Calculated properties

Formula; Space group; System; experimental value; Theory; Result
lithium niobate; C2/m, monoclinic; -; LiNbO3 (trigonal 3m, R3c): density 4.64 g/cm³ (single crystal); DFT-PBEsol; "lattice constant a 5.021 Å; lattice constant b 9.616 Å; lattice constant c 5.037 Å; density 4.127 g/cm³; mean distance to the nearest neighbour 1.969 Å; β of the conventional cell 102.0 °"
NdMn2Si2; I4/mmm; -1% uniaxial strain along [001]; unstrained NdMn2Si2 (I4/mmm): a = 3.996, c = 10.478 Å (diffraction); DFT-PBEsol; "lattice constant a 3.885 Å; lattice constant c 10.35 Å; density 6.596 g/cm³; mean distance to the nearest neighbour 2.480 Å; shortest distance from Mn to its first shell of neighbours 2.342 Å; longest distance from Mn to its first shell of neighbours 2.342 Å"
SiSn; R3m, rhombohedral; ε_biax = -3% in the (0001) plane; -; DFT-PBEsol; "lattice constant a 4.111 Å; lattice constant c 73.76 Å; density 4.742 g/cm³; mean distance to the nearest neighbour 2.547 Å; shortest distance from Sn to its first shell of neighbours 2.547 Å; longest distance from Sn to its first shell of neighbours 2.597 Å"
WTa; Cmmm, orthorhombic; +3% [100] uniaxial strain; -; DFT-PBEsol; "lattice constant a 3.302 Å; lattice constant b 4.531 Å; lattice constant c 4.464 Å; density 18.14 g/cm³; mean distance to the nearest neighbour 2.776 Å; shortest distance from W to its first shell of neighbours 2.776 Å"